Calculated properties

cubic perovskite potassium zinc fluoride, ε_biax = +1.2% in the (110) plane by WC → average volume per atom 13.5 Å³ per atom [measured: unstrained KZnF3 (Pm-3m): volume 13.29 Å³/atom (diffraction)]
Cs2CaMn2Te4 (C2/m) by CAM-B3LYP → computed min. direct gap 5.758 eV, largest on-site spin moment 4.426 μB
Eu2Mn6Co8Ga3 (R-3m, #166) by PBE+U → average volume per atom 14.5 Å³ per atom
SrBi2O4 (C2/m, #12) by BLYP+D3 → computed E_gap 2.78 eV
ScInCr2O8 (P-3m1) by r2SCAN meta-GGA → average volume per atom 15.9 Å³ per atom
Ti4VN4 (I4/m) by r²SCAN+rVV10 → average volume per atom 10.1 Å³ per atom
CuAg3Hg2Si2S8 (P1, #1), pressure: 0.5 GPa by r2SCAN meta-GGA → computed E_gap 0.78 eV
CsCdInP2 (C2/m, #12) by r2SCAN meta-GGA → lattice parameter a 14.04 Å, unit-cell edge length b 4.351 Å, c 10.28 Å, calculated density 4.520 g cm⁻³, nearest-neighbor distance averaged over all atoms 2.794 Å, β (conventional cell) 99.07 deg
C16H24Cl2N2O4 (P-1, #2), ε_biax = +2% in the (001) plane by PET-OMAD-S+D3(BJ) (machine-learned potential) → average volume per atom 8.5 Å³ per atom [measured: unstrained C16H24Cl2N2O4 (P-1): volume 8.71 Å³/atom (100 K, diffraction)]
C16H11IS (P1, #1) by r²SCAN+D3(BJ) → average volume per atom 11.4 Å³ per atom
GeH4 (C2/c) by GW (G0W0@HSE06) → computed min. direct gap 3.636 eV, optical transition energy (median) 7.434 eV
LaSnAgN (Cmcm) by SevenNet-l3i5 (machine-learned potential) (remark: without LO-TO splitting) → top zone-centre optical mode 340 1/cm